MnPtBr6 (space group R-3, No. 148) / r²SCAN / energy of formation: -0.75 eV/atom
ZrAuCu (space group P-6m2, No. 187) / MS-PBEl / density of states within about 0.2 eV of the Fermi level: 0.582 states/eV per atom / mean Fermi velocity: 4.766 10⁵ m/s
Fr2Na3I2Br3 (space group C2/m, No. 12) / r²SCAN (remark: doubtful) / hole mass (harmonic mean over directions): 1.604 m_e
CdZn3SeTe3 (space group Amm2) / HSE06 / mean electron mass: 0.12 m_e
Al3BP3As (space group Pmm2, No. 25) / HSE06 / calculated smallest direct gap: 1.490 eV
Mg2RuGa3 (space group R-3m, No. 166) / LDA / volume: 15.8 Å³/atom
PtPdNi4 (space group F-43m, No. 216) / HISS (remark: without LO-TO splitting) / top optical phonon: 430 cm-1
Cd3Hg2S4Te (space group Imm2, No. 44), +3% biaxial strain in (100), no Poisson relaxation / r²SCAN / mean distance to the nearest neighbour: 2.634 Å / shortest distance from Hg to its first shell of neighbours: 2.618 Å / longest distance from Hg to its first shell of neighbours: 2.845 Å
CaMgSi (space group F-43m, No. 216) / r²SCAN / volume: 25.5 Å³/atom; vs measured: CaMgSi (Pnma): volume = 22.68 Å³/atom (100 K, diffraction)
Cu2MnSnTeSe3 (space group Cm, No. 8) / r²SCAN / density of states within about 0.2 eV of the Fermi level: 0.045 states/eV per atom / spin polarisation near the Fermi level: 36.58 % / largest spin moment on one atom: 4.397 μB
KNa2As (space group Pmmn) / HSE03 / volume: 30.1 Å³/atom
CsCaIrH6 (space group F-43m, No. 216) / PBEsol / energy of formation: -0.42 eV/atom
WAl5 (space group R32, No. 155), +3.6% strain applied along the [1-100] axis / PBEsol / volume: 15.5 Å³/atom
w-BN, +2.4% strain applied along the [11-20] axis / r²SCAN / lattice constant a: 2.556 Å / lattice constant c: 4.207 Å / density: 3.418 g/cm³ / mean distance to the nearest neighbour: 1.561 Å / shortest distance from B to its first shell of neighbours: 1.561 Å / longest distance from B to its first shell of neighbours: 1.584 Å; vs measured: unstrained BN (w-BN, wurtzite-like, P63mc): density = 3.49 g/cm³; unstrained BN (wurtzite, P63mc): a = 2.553, c = 4.228 Å (XRD)
B11 TiAg, +1.6% strain applied along the [110] axis / HISS / lowest optical phonon at the zone centre (negative if imaginary): 88.30 cm⁻¹
GaBNSb (space group P3m1, No. 156) / r²SCAN / energy of formation: 0.06 eV/atom